| compound | space group | system | theory | remark | result | measured |
|---|---|---|---|---|---|---|
| In$_{8}$Na | I4/mmm, No. 139 | - | the RPA on formation and cohesion (on r2SCAN's orbitals) | from fcc In | ΔE$_{f}$^RPA -0.05 eV atom⁻¹ | - |
| SiTe | Cmc2$_{1}$, No. 36 | (010) facet | r2SCAN | - | surface energy 0.05 J m-2 | - |
| N$_{2}$TeTh$_{2}$ | I4/mmm, No. 139 | - | GW (G0W0 from HSE06) | - | computed bandgap 2.58 eV | - |
| Al$_{4}$As$_{4}$CdS | R3m, No. 160 | - | DD-r2SCANH with spin-orbit coupling | - | offset of the lowest direct gap above the band gap computed with DD-r²SCANH 0.14 eV | - |
| Ir$_{2}$Pb$_{3}$ | R-3c, No. 167 | (01-12) facet | r2SCAN | - | work function 4.12 eV | - |
| Na$_{2}$O$_{7}$W$_{2}$ | Cmc2$_{1}$, No. 36 | - | the RPA on the volume (on PBEsol's orbitals) | - | RPA atomic volume 12.56 Å^3/atom | Na2O7W2 (Cmce): volume 14.36 Å³/atom (diffraction) |
| CaNiH3 | Pm-3m | - | r2SCAN | - | theoretical density 3.94 g/cm3; energy relative to competing phases -22 meV atom⁻¹; atomization energy per atom 3.27 eV atom⁻¹; DOS at E$_{F}$ 0.16 per eV per atom | - |
| CaOY$_{2}$ | R-3m, No. 166 | - | PBEsol | - | volume per atom 23.9 Å^3/atom | - |
| Ba$_{3}$O$_{9}$Y$_{4}$ | R32, No. 155 | - | r2SCAN+rVV10 | - | bulk elastic modulus 113 GPa | - |
| Li2IrSn | F-43m | - | r2SCAN+rVV10 | - | magnetization M 0.00 Bohr magnetons per atom | - |
| Dy$_{2}$Ge$_{4}$Tm$_{3}$ | P2$_{1}$/c, No. 14 | - | r2SCAN | - | theoretical density 8.93 g/cm3; energy relative to competing phases -9 meV atom⁻¹; DOS at E$_{F}$ 0.39 per eV per atom | - |
| BRh | P-6m2, No. 187 | - | r2SCAN | - | magnetization M 0.00 Bohr magnetons per atom | - |
| Y3In5O12 | Ia-3d | - | DD-r2SCANH with spin-orbit coupling | - | computed bandgap 4.42 eV | - |
| Zr5Pb3O | P63/mcm | - | r2SCAN | - | G 49 GPa; Young's modulus of elasticity 128 GPa | - |
| Al$_{2}$InN$_{3}$ | Cmc2$_{1}$, No. 36 | - | r2SCAN | - | bulk elastic modulus 184 GPa | - |
| RaSbO2Cl | Cmcm | (130) surface | r2SCAN+rVV10 | - | surface energy 0.45 J m-2 | - |
| TlGaSe2 | I4/mcm | (100) surface | r2SCAN+rVV10 | - | surface energy 0.34 J m-2 | - |
| ScZr9Al2 | P4/mmm | - | r2SCAN | - | H$_{2}$ uptake by weight in the first reaction step 0.14 % | - |
| gamma-eucryptite (AlLiO$_{4}$Si) | Pc, No. 7 | - | r2SCAN | - | theoretical density 2.60 g/cm3; energy relative to competing phases 29 meV atom⁻¹; atomization energy per atom 6.04 eV atom⁻¹ | AlLiO4Si (low eucryptite): density 2.63 g/cm³ |
| Ca$_{2}$P$_{2}$S$_{6}$ | P2$_{1}$/c, No. 14 | - | HSE06 | - | computed bandgap 4.19 eV | - |
| GeHf$_{3}$O$_{8}$ | I-42m, No. 121 | - | r2SCAN+rVV10 | - | formation energy -3.37 eV atom⁻¹ | - |
| BGd$_{3}$O$_{3}$S$_{3}$ | P-1, No. 2 | - | r2SCAN | - | bulk elastic modulus 99 GPa | - |
| TiV2C2 | R-3m | - | r2SCAN | - | volume per atom 10.6 Å^3/atom | - |
| As$_{2}$GeS$_{6}$ | R3, No. 146 | - | AMSET (on r2SCAN's bands) | - | electron mobility (μ$_{e}$) of the cell's absorber 134.9 cm²/Vs; μ$_{h}$ in the photovoltaic cell 6.8 cm²/Vs | - |